At the HSE06 level, orthorhombic InBiO$_{4}$ [Cmcm] (remark: doubtful: the cell is unstable against strain in DFT) shows a bulk elastic modulus of 59 GPa.
According to rVV10, trigonal ZrTaSTe$_{3}$ [P3m1] (+3% isotropic strain within the (0001) plane) has a N(E) within ~0.2 eV of E$_{F}$ of 0.716 states/eV per atom, an elastic strain energy of 13.47 meV per atom and an average in-plane stress (tensile positive) of 2.625 GPa.
At the BEEF-vdW level, tetragonal Ga$_{2}$AlP$_{2}$As [I4/mmm] shows a lowest optical-branch frequency at the BZ center (negative for an imaginary mode) of 46.29 cm-1.
At the WC level, tetragonal Ni$_{3}$Cd [I4/mmm] (in the Ni$_{3}$Ga lattice) shows a N(E) within ~0.2 eV of E$_{F}$ of 1.298 states/eV per atom, an average electron speed at the Fermi level of 1.749 10⁵ m/s, a spin polarization near E$_{F}$ of -49.33 % and a largest atomic spin magnetic moment of 0.306 μB.
At the PBEsol level, trigonal NaInHfF$_{6}$ [P312] (+1% isotropic strain within the (10$\bar{1}$0) plane) shows a mean atomic volume of 18.3 A^3/atom.
At the r2SCAN level, hexagonal V$_{3}$Hf$_{3}$GeSi$_{2}$ [P$\bar{6}$2m] shows a mean atomic volume of 16.7 A^3/atom.
At the PBEsol level, Ni9ZnIn2 [P4/mmm] shows a magnetic moment per atom of 0.22 μ_B/atom.
According to PET-OMat-S+D3(BJ) (machine-learned potential), beta-InSe [P6$_{3}$/mmc] (shear strain of +3.6% between the [1$\bar{1}$00] and [11$\bar{2}$0] directions) has an elastic strain energy of 2.299 meV per atom and a τ of 0.722 GPa.
According to r2SCAN, tetragonal Mn$_{3}$NbFe$_{2}$ [P4/mmm] has a formation energy of 0.16 eV/atom.
As measured, C12H8O4S4 (C2221) has a = 3.999, b = 29.96, c = 10.493 Å (293 K, diffraction, on the paper's own axes). At the r2SCAN+D3(BJ) level, orthorhombic C$_{12}$H$_{8}$O$_{4}$S$_{4}$ [C222$_{1}$] (+2.4% isotropic strain within the (001) plane) shows a lattice parameter a of 4.031 angstrom, a unit-cell edge length b of 30.48 angstrom, a lattice constant c of 10.15 angstrom, a density ρ of 1.834 g/cc, an average nearest-neighbor distance of 1.263 angstrom and a distance from oxygen to the closest atom in its first coordination shell of 0.973 angstrom.
At the PET-OMat-S (machine-learned potential) level, orthorhombic Al$_{3}$BAs$_{3}$Sb [Amm2] (-3% uniaxial deformation along [001]) shows a mean atomic volume of 22.2 A^3/atom.
According to rev-vdW-DF2, orthorhombic TiSe$_{5}$ [Cmcm] (-1.2% isotropic strain within the (010) plane) has an elastic strain energy of 3.114 meV per atom and an average in-plane stress (tensile positive) of -1.673 GPa.
According to PBEsol, rhombohedral UB$_{2}$C [R$\bar{3}$m] has a mean atomic volume of 10.7 A^3/atom.
At the HISS level, trigonal MgCd$_{2}$O$_{3}$ [P3m1] shows a computed min. direct gap of 1.815 eV.
In experiments on unstrained MnCoSi (Pnma), the volume is 12.34 Å³/atom (diffraction). According to MACE-MPA-0 (machine-learned potential), orthorhombic MnCoSi (-2% uniaxial deformation along [010]) has a mean atomic volume of 11.9 A^3/atom.
At the PET-OMat-S (machine-learned potential) level, tetragonal SrMoFeP$_{2}$ [I$\bar{4}$m2] shows a VRH shear modulus G of 27.34 GPa, a VRH Young's modulus of 72.91 GPa, a second-order elastic constant C$_{11}$ of 100.4 GPa, a second-order elastic constant C$_{12}$ of 69.62 GPa, a second-order elastic constant C$_{13}$ of 58.27 GPa and a second-order elastic constant C$_{33}$ of 88.16 GPa.
According to mBEEF, orthorhombic SrAsP [Pna2$_{1}$] has a harmonic mean of the directional hole effective masses of 1.489 m_0.
According to HSE06, orthorhombic ScLiHfSe$_{4}$ [Imma] has a computed bandgap energy of 1.62 eV.
According to r2SCAN+rVV10, FeSnPb2O6 [R3] has a mean atomic volume of 15.3 A^3/atom.
At the PET-MAD-S 1.6+D3(BJ) (machine-learned potential) level, monoclinic WAlO$_{4}$ [C2/m] (+1% isotropic strain within the (100) plane) shows an elastic strain energy of 2.760 meV per atom and an average in-plane stress (tensile positive) of 4.294 GPa.
At the PBEsol level, C14 TiCr2 [P63/mmc] (-0.75% biaxial strain in the (10-10) plane) shows a N(E) within ~0.4 eV of E$_{F}$ of 0.742 states/eV per atom, an elastic strain energy of 1.572 meV per atom and an average in-plane stress (tensile positive) of -2.652 GPa.
According to PBEsol, Fe2CoPd9 [P4/mmm] (+2.25% shear strain between [001] and [100]) has a N(E) within ~0.4 eV of E$_{F}$ of 1.140 states/eV per atom, a spin polarization near E$_{F}$ of -53.59 %, a largest atomic spin magnetic moment of 3.232 μB, an elastic strain energy of 2.392 meV per atom and a τ of 2.464 GPa.
At the r2SCAN level, monoclinic Ba$_{4}$RhP [C2/m] (+1.6% (001) biaxial strain, out-of-plane dimension fixed) shows an average nearest-neighbor distance of 3.088 angstrom, a distance from phosphorus to the closest atom in its first coordination shell of 3.146 angstrom and a first-shell P bond distance (max.) of 3.169 angstrom.
At the PET-MAD-S 1.6 (machine-learned potential) level, monoclinic Ag$_{2}$ZnGa$_{2}$S$_{5}$ [Cm] (-1% isotropic strain within the (001) plane) shows an elastic strain energy of 1.073 meV per atom and an average in-plane stress (tensile positive) of -0.810 GPa.
In the lab, unstrained ZnS (zincblende, F-43m) shows a band gap of 3.66 eV (300 K). According to HSE06@PBE, hexagonal ZnS [P6$_{3}$mc] (+1% isotropic strain within the (0001) plane) has a computed min. direct gap of 3.190 eV.
At the vdW-DF2 level, SnGeSe4 [P-42c] (remark: doubtful: it includes the strain energy of another functional's geometry) shows a formation energy of -0.18 eV/atom.
At the HSE12 level, Cu4In3Bi [Pmm2] shows a N(E) within ~0.4 eV of E$_{F}$ of 0.300 states/eV per atom.
At the PBEsol level, monoclinic V$_{9}$MoW [Cm] (pressure: 3 GPa) shows a N(E) within ~0.4 eV of E$_{F}$ of 1.328 states/eV per atom.
At the optPBE-vdW level, triclinic Sn$_{4}$SiCGe$_{4}$ [P1] (+0.5% isotropic strain within the (001) plane) shows a computed bandgap energy of 0.00 eV.
According to SevenNet-0 (machine-learned potential), tetragonal CsBe$_{4}$Bi$_{3}$ [P4/mmm] has a formation energy of 0.26 eV/atom.
According to TASK, trigonal BiSF [P3m1] has a computed min. direct gap of 2.411 eV.
According to LDA, trigonal Zr$_{4}$S$_{6}$SeTe [P3m1] has a N(E) within ~0.4 eV of E$_{F}$ of 0.236 states/eV per atom.